DFT results

M-yttrium niobate, Sr-for-Y substitution, 1 in every 8 substituted
functional: PBEsol
ΔE<sub>sub</sub>: 4.4 eV

tetragonal manganese mononitride, Sb-for-Mn substitution, 1 in every 16 substituted
functional: r²SCAN
lattice constant a: 3.020 angstrom
c-axis length: 4.207 angstrom
average nearest-neighbor distance at the 6-coordinate dopant site: 2.101 angstrom
atomic volume change ΔΩ/Ω<sub>0</sub>: 4.274 %

SiBiTe3 in R-3
functional: sX-LDA
theoretical minimum vertical band gap: 1.066 eV
experiment: band gap 0.25 eV (infrared absorption edge)

aluminum antimonide, Cl-for-Sb substitution, 1 in every 16 substituted
functional: PET-OMat-S (machine-learned potential)
ΔE<sub>sub</sub>: 0.6 eV

Pt<sub>3</sub>Sn<sub>2</sub>S<sub>3</sub>Se<sub>7</sub> in P3m1, neutral antisite S on the Se sublattice (site 3 of 7), cell size N<sub>atoms</sub> = 45
functional: r2SCAN+rVV10
mean density of states in a window of roughly ±0.4 eV centred on E<sub>F</sub>: 0.116 states/eV per atom

ScRbGeBr<sub>6</sub> (11-20) in P312, 10.5 Å thick layer
functional: sX-LDA
theoretical minimum vertical band gap: 3.604 eV

gallium monoxide (010) in Immm, 4.0 Å thick layer
functional: HSE06
conduction band minimum below the vacuum level: 2.5 eV

BaWN3 in C2/m
functional: HSE06
enthalpy of formation: -0.6 eV/atom

Ti<sub>5</sub>NbC<sub>6</sub> in P2/m, O-for-C substitution (site 2 of 4), 1 in every 24 substituted
functional: WC
mean density of states in a window of roughly ±0.4 eV centred on E<sub>F</sub>: 0.246 states/eV per atom

RhNb<sub>4</sub> (11-20) in R-3m, 9.1 Å thick layer
functional: PET-OMat-S (machine-learned potential)
surface formation energy: 2.1 J/m2

MgCs<sub>2</sub>I<sub>4</sub> (100) in I4/mmm, 5.8 Å thick layer
functional: HSE03
remark: doubtful: it includes the strain energy of another functional's geometry
surface formation energy: 0.1 J/m2

Sc<sub>5</sub>SiS<sub>5</sub> in C2/m, Hf-for-Sc substitution (site 1 of 3), 1 in every 20 substituted
functional: r²SCAN
ΔE<sub>sub</sub>: 0.8 eV

WNb<sub>4</sub>HfC<sub>4</sub> in P-1, neutral missing C atom (next to 2 Hf, 3 Nb and 1 W), vs. pure elements, 30 atoms/cell
functional: PBEsol
E<sub>f</sub>: 1.6 eV

Sc3ZnAl3Ge2 in P-62m, (10-10) surface, 5.9 Å film
functional: HISS
theoretical band gap: 0.0 eV

Sn<sub>3</sub>Zr<sub>5</sub>Si in P6<sub>3</sub>/mcm, neutral missing Sn atom, cell size N<sub>atoms</sub> = 36
functional: r²SCAN
average displacement of first-nearest-neighbor atoms away from the defect site: -0.006 angstrom
maximum atomic displacement in the host lattice: 0.086 angstrom

Mg2Cd3Se2Te3 in I-4m2
functional: PET-OMat-S+D3(BJ) (machine-learned potential)
bulk modulus K: 42 GPa